Calculated properties

1. trigonal Nb2W4Mo3 in P-3m1, trigonal: PBEsol near-Fermi-level density of states (DOS, window half-width ≈ 0.2 eV) 0.499 states/eV per atom, polycrystalline shear modulus in the Voigt-Reuss-Hill approximation 122.0 GPa, modulus of elasticity (Hill average) 318.9 GPa, c11 429.3 GPa, c12 192.8 GPa, c13 206.2 GPa
2. tetragonal Ba2ZrPbO6 in I4/m, tetragonal: PBEsol volume 15 Å³/atom
3. Ca2La2Rh in P4/mmm: optB88-vdW E_form -0.3 eV per atom
4. rhombohedral TaNiCoCu3 in R3m, rhombohedral: r²SCAN E_form 0.1 eV per atom
5. orthorhombic BaSrMgP2 in Cmc21, orthorhombic: HSE06 (remark: without LO-TO splitting) maximum zone-center phonon frequency (no LO-TO splitting) 309 cm^-1
6. chalcopyrite MgSiAs2, ε_biax = -1.5% in the (001) plane: B3PW91 calculated electronic band gap 2.4 eV [experimental value: unstrained MgSiAs2 (I-42d): band gap 1.83 eV]
7. rhombohedral ScC3O6H3 in R3m, rhombohedral: PBEsol bulk modulus B 90 GPa
8. CaPbMo2O8 in I-4: PBEsol mean clamped-ion dielectric constant 4.806, average lattice thermal conductivity at 300 K 1.488 W m⁻¹ K⁻¹, lattice thermal conductivity perpendicular to the c axis at 300 K 1.533 W m⁻¹ K⁻¹, lattice thermal conductivity κL along c at 300 K 1.400 W m⁻¹ K⁻¹, average κL at 300 K (isotopically pure) 1.492 W m⁻¹ K⁻¹, long-wavelength index of refraction (isotropic average) 2.192
9. NbNi2Mg in P4/mmm, on the lattice of NbNi2In: LDA (VWN) near-Fermi-level density of states (DOS, window half-width ≈ 0.2 eV) 0.650 states/eV per atom, ⟨vF⟩ 3.434 10⁵ m/s
10. trigonal GePb2Te3 in P-3m1, trigonal: PET-OMAD-S (machine-learned potential) volume 31 Å³/atom
11. Mg3Te2Se in Immm: PBEsol (remark: doubtful) electron effective mass 0.23 mₑ
12. tetragonal Zn2GaPN4 in I-4, tetragonal, ε_biax = +1% in the (001) plane: optPBE-vdW E_strain 1.546 meV per atom, average in-plane stress (tensile positive) 2.286 GPa